compound, symmetry, system, method, remark, result, lab value
(041)-oriented In2NiY surface, #63, no spin, r²SCAN, -, specific surface energy 1.17 J m⁻², -
NbTa, #221, -, r²SCAN, -, magnetic moment per atom 0.00 μB/atom, -
Ag3K2RbAs2, #166, -, r²SCAN's bands fitted to HSE06's (with spin-orbit coupling), -, E_g of the adopted band structure in HSE06 with spin-orbit interaction 1.54 eV, -
Li5Au6Ge, Immm, -, "r²SCAN, intrinsic part, bands filled at 300 K", -, "unconventional spin Hall conductivity (r²SCAN, spin polarisation along the spin flow) 104 ħ/e S/cm; spin Hall conductivity (r2SCAN) 321 ħ/e S/cm", -
Os2NbGa, Fm-3m, -, "the Boltzmann equation for a metal (r²SCAN, scaled by Ziman's formula, with PBEsol's spin-orbit correction)", -, Ziman resistivity ρ_e-ph at T = 77 K 4.84 μΩ cm, -
PdLi2, #191, -, r²SCAN+rVV10, -, magnetic moment per atom 0.00 μB/atom, -
HfO2, #29, -, r²SCAN+rVV10, -, cell volume per atom 11.0 Å³/atom, HfO2 (P21/c): volume 11.53 Å³/atom (diffraction)
orthorhombic Bi2Se3, #62, -, Boltzmann equation in r²SCAN+rVV10, -, off-diagonal share of the lattice thermal conductivity at 300 K from r2SCAN Boltzmann transport 18.15 %; mean phonon Γ/ω at 300 K (r2SCAN BTE) 3.76 %; directionally averaged lattice thermal conductivity κ_L at 300 K from the r2SCAN phonon BTE 0.91 W/mK, "Bi2Se3 (tetradymite, R-3m): thermal conductivity 2.4 W/(m K) (300 K)"
Mo2Mg4O9, #165, -, HSE, without LO-TO splitting, highest optical phonon frequency at Γ 802 cm-1, -
PtGeTe, #198, -, r²SCAN, -, maximum directional lattice thermal conductivity at 300 K from the Boltzmann transport equation with r2SCAN 14.55 W/mK, -
Ra3BiO, Pm-3m, -, "Eliashberg theory (on r²SCAN's linear response, with PBEsol's spin-orbit correction)", -, "λ_ep⟨(ħω)²⟩ in r²SCAN, including any correction for spin–orbit coupling 52 meV²; Allen-Dynes logarithmic average frequency ω_ln (r2SCAN, any SOC correction included) 7.0 meV", -
Ga2ZnGeN4, #121, -, r²SCAN, -, ε(0) 10.0, -